Calculated properties

| crystal | symmetry | case | experiment | functional | remark | result |
|---|---|---|---|---|---|---|
| In4AlPSb4 | R3m | - | - | LDA | doubtful: it includes the strain energy of another functional's geometry | formation energy per atom -0.1 eV per atom |
| Fe9Se10 | P-1 | - | - | r2SCAN | - | mean density of states in a window of roughly ±0.4 eV centred on EF 0.609 states/eV per atom; spin polarization P close to the Fermi level 5.61 %; largest single-site spin moment (m_max) 3.319 Bohr magnetons |
| CoRu2Ni2 | I4mm | - | - | PET-OMat-S (machine-learned potential) | - | compression modulus 209 GPa |
| Ag3AlS4 | Pc | - | - | LDA | doubtful: it includes the strain energy of another functional's geometry | formation energy per atom -0.4 eV per atom |
| Nb3Sn2 | P4/mbm | - | - | r2SCAN | - | average volume per atom 20 Å³/atom |
| AlCoPt | P63/mmc | - | - | PBEsol | - | mean density of states in a window of roughly ±0.2 eV centred on EF 0.823 states/eV per atom; spin polarization P close to the Fermi level -31.85 %; G_VRH 80.88 GPa; Young's modulus E in the Hill approximation 214.5 GPa; largest single-site spin moment (m_max) 0.797 Bohr magnetons; relative energy E_rel (reference: C2/m structure) 86.50 meV per atom |
| Ba6SSe4 | C2/m | under biaxial strain of -2% in the (100) plane | - | PBEsol | - | total energy per atom referenced to zero strain 5.414 meV per atom; mean biaxial stress (tension positive) -1.097 GPa |
| C14H6Mn2O6 | P-1 | under 6 GPa pressure | C14H6Mn2O6 (P-1) at ambient pressure: volume 12.14 Å³/atom (150 K, diffraction) | r2SCAN+D3(BJ) | - | average volume per atom 9 Å³/atom |
| SrBi2SnO6 | R3 | -0.8% biaxial strain in the (10-10) plane | - | HSE06 | - | c lattice constant 15.13 Å; density ρ 7.065 g/cc; avg. NN distance rNN 2.114 Å; shortest center-to-vertex distance in the Bi coordination polyhedron 2.090 Å; longest Bi–X distance (X = first-shell neighbor) 3.192 Å; (10-10) out-of-plane strain 8.771 % |
| Ge2In4La3 | C2/m | under biaxial strain of +3% in the (001) plane | - | r2SCAN+SOC | - | mean density of states in a window of roughly ±0.2 eV centred on EF 0.388 states/eV per atom |
| CdF6MgRb2 | Fm-3m | - | - | TPSSh | - | computed minimum direct band gap 6.494 eV |
| 4Ha-Se2Ta | - | sheared by +1.8% between the [1-100] and [0001] axes | - | r2SCAN-L | - | mean density of states in a window of roughly ±0.4 eV centred on EF 0.662 states/eV per atom |